At the r2SCAN+D3(BJ) level, montroydite (HgO) in Pnma shows a softest optical mode frequency at q = 0 (negative if unstable) of 37.46 cm^-1. At the AM05 level, CaAg2Ge2 in I4/mmm (+3% biaxial strain in the (001) plane) shows a density of states within about 0.2 eV of the Fermi energy of 0.302 states/eV per atom. According to GGA-PBEsol, wolframite indium tantalate in P2/c, No. 13 (under uniaxial strain of -1% in the [100] direction) has a unit cell dimension a of 4.792 Å, a unit-cell parameter b of 5.835 Å, a c lattice constant of 5.186 Å, a crystal density of 8.240 g cm⁻³, an average nearest-neighbor distance of 1.967 Å and a min. In–1NN distance of 2.129 Å. Measurements on InTaO4 (wolframite, P2/c) find a = 4.826, b = 5.775, c = 5.155 Å (powder XRD, on the paper's own axes). At the PBEsol+DMFT level, monoclinic Cu₄CoSi₂S₇ in C2, No. 5 (remark: not the ground state) shows a largest persistent d-electron local moment in the paramagnet of 2.834 Bohr magnetons and a maximum instantaneous local moment of a d shell of 2.876 Bohr magnetons. According to r²SCAN, B20 CoGe in P213 (-2.4% biaxial strain in the (001) plane) has an atomic volume of 12 Å³ per atom. At the GGA-PBEsol level, BaFe4O7 in P63/m (+2.25% uniaxial strain along [1-100], other dimensions held) (remark: not the ground state; doubtful) shows a strain energy Es of 4.011 meV/atom and a uniaxial stress σ (positive in tension) of 4.665 GPa. At the MACE-MPA-0 (machine-learned potential) level, tetragonal CdIn₂GeP₄ in I4̄2m, No. 121 (remark: without LO-TO splitting) shows a maximum zone-center phonon frequency (no LO-TO splitting) of 323 cm^-1. At the PBEsol+SOC level, WCu7 in Fm-3m (on the lattice of WRh7) (remark: doubtful) shows a net magnetization of 0.0 μB per atom.